Calculated properties

V4Si2CN in P-3m1 / MACE-MPA-0 (machine-learned potential) / average volume per atom 11.1 Å³ per atom
rocksalt MgTe / rev-vdW-DF2 / average volume per atom 26.4 Å³ per atom [experimental value: MgTe (P63mc): volume 32.42 Å³/atom (diffraction)]
UAs2 in Pnma / DFT (r2SCAN) / average volume per atom 22.1 Å³ per atom [experimental value: UAs2 (P4/nmm): volume 21.15 Å³/atom (diffraction)]
tetragonal B2 Cd1 O4 in I4/m, no. 87, -1.2% [001] uniaxial strain / DFT (r2SCAN) / average volume per atom 10.1 Å³ per atom
cubic Ir2 Ti1 in Fd-3m, no. 227 / DFT-PBEsol / average volume per atom 15.5 Å³ per atom
trigonal Ca2 Cu1 Ni3 Si1 Sn1 in P3m1, no. 156 / hybrid DFT (HSE06) / average volume per atom 18.7 Å³ per atom
triclinic C₁₀H₆Cl₂N₂S₂ in P-1, no. 2, 1 GPa / PET-OMAD-S+D3(BJ) (machine-learned potential) / average volume per atom 11.1 Å³ per atom [experimental value: C10H6Cl2N2S2 (P-1) at ambient pressure: volume 12.72 Å³/atom (153 K, diffraction)]
hexagonal ordered Ti₂Sn₀.₅Si₀.₅C in P-6m2, no. 187 / DFT (r2SCAN) / average volume per atom 13.9 Å³ per atom
hexagonal Au1 O2 Y1 in P6₃/mmc, no. 194 / DFT-PBEsol / average volume per atom 16.2 Å³ per atom
tetragonal Lu3 Pt1 Rh2 in P4/mmm, no. 123 / PET-OMAD-S (machine-learned potential) / average volume per atom 18.5 Å³ per atom
orthorhombic ordered SnCdS₁.₅Se₀.₅ in Pmm2, no. 25 / hybrid DFT (HSE06) / average volume per atom 30.5 Å³ per atom
rhombohedral Be2 Mg2 Te5 Zn1 in R3m, no. 160, 0.5 GPa / DFT-PBEsol / average volume per atom 22.1 Å³ per atom
tetragonal Ca1 Cu1 Se4 Zn2 in I-42m, no. 121 / DFT-PBEsol / average volume per atom 24.4 Å³ per atom
monoclinic Ca3 In16 Mg1 in Pm, no. 6 / SevenNet-l3i5 (machine-learned potential) (remark: doubtful: it relaxed to a cell whose proportions differ from the given one's by over 8%) / average volume per atom 27.5 Å³ per atom
trigonal Cu7 Ni5 in P3m1, no. 156, 1.5 GPa / DFT (r2SCAN) / average volume per atom 11.0 Å³ per atom
CaBi2Ta2O9 in I4/mmm / DFT (r2SCAN) / average volume per atom 13.3 Å³ per atom [experimental value: CaBi2Ta2O9 (Cmc21): volume 13.21 Å³/atom (diffraction)]
orthorhombic Co3 Mo1 W2 in Pmm2, no. 25 / PET-OMAD-S (machine-learned potential) / average volume per atom 12.8 Å³ per atom
Mn2IrCo2PtAl2 in P-4m2 / AM05 / average volume per atom 12.6 Å³ per atom
tetragonal Al3 Mo2 in I4/mmm, no. 139 / PET-OMAD-S (machine-learned potential) / average volume per atom 15.2 Å³ per atom
rhombohedral O12 Pb2 W2 Y2 Zn1 in R-3, no. 148 / DFT-PBEsol / average volume per atom 12.5 Å³ per atom
tetragonal Rh1 Si2 Zn1 in P4/nmm, no. 129 / DFT-PBEsol / average volume per atom 14.3 Å³ per atom
SC16 GaAs, +1% [110] uniaxial strain / DFT (r2SCAN) / average volume per atom 21.2 Å³ per atom [experimental value: unstrained GaAs (F-43m): volume 22.59 Å³/atom (diffraction)]
wurtzite-kesterite Cu₂ZnSiS₄, -3% biaxial strain parallel to (001) / DFT (r2SCAN) / average volume per atom 17.4 Å³ per atom [experimental value: unstrained Cu2ZnSiS4 (Pmn21): volume 18.26 Å³/atom (296 K, diffraction)]
tetragonal In1 La5 Se4 in I4/m, no. 87, +1% [110] uniaxial strain / DFT-PBEsol / average volume per atom 28.7 Å³ per atom
cubic Ag2 Sc1 Zn1 in Fm-3m, no. 225 / DFT-PBEsol / average volume per atom 17.0 Å³ per atom
V4Mo3Co2 in P-3m1, at 8 GPa / DFT-PBEsol / average volume per atom 12.6 Å³ per atom
EuMg5 in P6/mmm / DFT-PBEsol / average volume per atom 26.3 Å³ per atom [experimental value: EuMg5 (P63/mmc): volume 28.07 Å³/atom (diffraction)]
tetragonal Nb1 Pt6 Ti1 in P4/mmm, no. 123 / DFT-PBEsol / average volume per atom 15.1 Å³ per atom
tetragonal Ca1 O6 Pb1 Sn2 in P4/mmm, no. 123 / DFT (r2SCAN) / average volume per atom 13.3 Å³ per atom
orthorhombic ordered Sc₃Al₀.₅Ga₀.₅O in Fmmm, no. 69, -1% [010] uniaxial strain / MACE-MPA-0 (machine-learned potential) / average volume per atom 17.1 Å³ per atom
SrPtSn in P213 / PET-OMat-S (machine-learned potential) / average volume per atom 29.2 Å³ per atom [experimental value: SrPtSn (Pnma): volume 23.97 Å³/atom (diffraction)]
monoclinic C₇H₈N₄S in P2₁, no. 4, -1% biaxial strain parallel to (001) / rVV10 / average volume per atom 9.8 Å³ per atom [experimental value: unstrained C7H8N4S (P21): volume 10.49 Å³/atom (296 K, diffraction)]